Simulation summary

- cubic SrF2 [Fm-3m], Na substituting for Sr, 1 in 8: DFT-PBEsol substitution energy 7.16 eV
- Bi1 Na1 O6 Zr2 [No. 12]: DFT-PBE mean electronic relative permittivity 4.123, long-wavelength refractive index (mean over directions) 2.030
- Hf2IrAgSn2 [R3m], neutral Hf interstitial, 24-atom cell: DFT (LDA) largest shift of a host atom 0.132 Å
- alpha-cristobalite-like CO2 [P41212], (001) surface, 8.5 Å film: B3LYP electron affinity 2.74 eV
- β-NaFeO2-type magnesium silicon nitride(100) slab, d_slab = 10.6 Å: DFT-PBE electron affinity 2.64 eV
- Al4 Ni1 Ru1 [No. 166], copper atom occupying a ruthenium lattice site, substitution level 1/4: DFT-PBE density of states within about 0.4 eV of the Fermi level 0.459 states/eV per atom
- B1 N2 Na3 [No. 14], neutral sodium vacancy defect (4-fold site), 24-atom cell, μi = μi(pure element): DFT-PBEsol formation energy 2.48 eV
- Janus SnSSe [P3m1], Br substituting for S, 1 in 9: DFT (LDA) (remark: doubtful: it includes the strain energy of another functional's geometry) substitution energy -0.39 eV
- chalcopyrite AGS(110) slab, d_slab = 8.2 Å: DFT (LDA) electron affinity 4.56 eV
- Hg1 Sn3 [No. 194]: PET-OMAD-S (machine-learned potential) volume 25.5 Å³ per atom
- Ba2CaMoO6 [Fm-3m]: DFT (r2SCAN) theoretical smallest direct gap 2.477 eV
- Fe2Si (diiron silicide) [No. 139], (001)-oriented surface, d_slab = 4.4 Å: DFT-PBEsol magnetic moment 1.35 μB per atom
- Y3InC [Pm-3m], neutral In vacancy, 35-atom cell, from the pure elements: DFT (LDA) (remark: doubtful: it includes the strain energy of another functional's geometry) formation energy 3.88 eV
- Cu3Au-type Ni3Mn(111) slab, d_slab = 8.1 Å: DFT-PBEsol magnetic moment 1.29 μB per atom
- NaCl-type calcium monotelluride: DFT-PBEsol lattice constant a 6.300 Å, density 4.455 g/cm³, mean distance to the nearest neighbour 3.150 Å, mean distance from Te to its 6 nearest neighbours 3.150 Å; vs measured: a = 6.356 Å (NaCl type, 298 K), density = 4.33 g/cm³ (B1)
- rhombohedral sodium metaniobate(11-20) slab [No. 161], d_slab = 10.8 Å: DFT (LDA) theoretical smallest direct gap 2.658 eV; vs measured: bulk NaNbO3 (Pbcm): smallest direct gap = 4.45 eV (295 K, spectroscopic ellipsometry)
- CuAg3I4 [P-43m]: PBE0 (remark: doubtful: it includes the strain energy of another functional's geometry) energy of mixing from CuI and AgI in the F-43m structure 5.063 meV/atom
- ordered MoS1.5Te0.5 [No. 156]: DFT (LDA) theoretical widest gap near the Fermi level 0.202 eV, theoretical gap between filled and empty levels 0.202 eV
- Co1 Ge3 Pd2 Ti3(110) slab [No. 38], d_slab = 5.3 Å: DFT-PBE surface energy 1.78 J/m²
- Ga1 In5 Se3 Te3 [No. 8], two-dimensional (2D) nanosheet, 1 monolayer: vdW-DF-C09 electron affinity 4.02 eV
- Mo1 S3 Se1 Ta1 [No. 156], phosphorus atom occupying a sulfur lattice site (site 1 of 3), substitution level 1/12: r²SCAN+rVV10 density of states within about 0.4 eV of the Fermi level 0.342 states/eV per atom
- TiN [I4/mmm], neutral Ti vacancy, under +3% of biaxial strain in the (001) plane, 32-atom cell, Ti-rich: DFT-PBE formation energy 3.53 eV
- Ta3Ti [Fm-3m]: DFT-PBE volume 18.0 Å³ per atom
- ordered In0.25Ga0.75Sb [No. 215], germanium atom occupying an indium lattice site, substitution level 1/4: DFT (r2SCAN) lattice constant a 6.236 Å, mean distance from the doped site to its 4 nearest neighbours 2.707 Å, change in volume per atom -0.336 %
- Nb1 O4 Ti1(100) slab [No. 119], d_slab = 5.9 Å: DFT (LDA) magnetic moment 0.00 μB per atom
- TaN [P63/mmc], In substituting for Ta (site 1 of 2), 1 in 16: DFT-PBE lattice constant a 2.949 Å, lattice constant c 11.77 Å, mean distance from the doped site to its 6 nearest neighbours 2.396 Å, change in volume per atom 1.523 %
- C15 ZrMo2, tungsten atom occupying a zirconium lattice site, substitution level 1/8: DFT (r2SCAN) (remark: doubtful: it includes the strain energy of another functional's geometry) substitution energy 1.80 eV
- Nb2CN [P3m1], neutral Nb vacancy (next to 3 C and 1 N), 36-atom cell, from the pure elements: DFT-PBEsol formation energy 3.60 eV
- rhombohedral lithium metaniobate(11-20) slab [No. 161], d_slab = 5.1 Å: DFT-PBEsol surface energy 0.94 J/m²
- monoclinic Cr5Te8 [C2/m]: DFT-PBEsol density of states within about 0.4 eV of the Fermi level 0.419 states/eV per atom, spin polarisation near the Fermi level 61.16 %, largest spin moment on one atom 2.901 μB
- La1 S3 Y2 [No. 71]: DFT-PBE density of states within about 0.4 eV of the Fermi level 0.499 states/eV per atom, Drude plasma energy (mean over directions) 5.818 eV, resistivity times mean free path, ρλ (mean over directions) 11.34 10⁻¹⁶ Ω m², energy of mixing from LaS and YS in the Fm-3m structure 15.28 meV/atom
- CsCl-type nickel monoaluminide, neutral aluminum vacancy defect, 32 atoms/cell: DFT (r2SCAN) density of states within about 0.4 eV of the Fermi level 0.461 states/eV per atom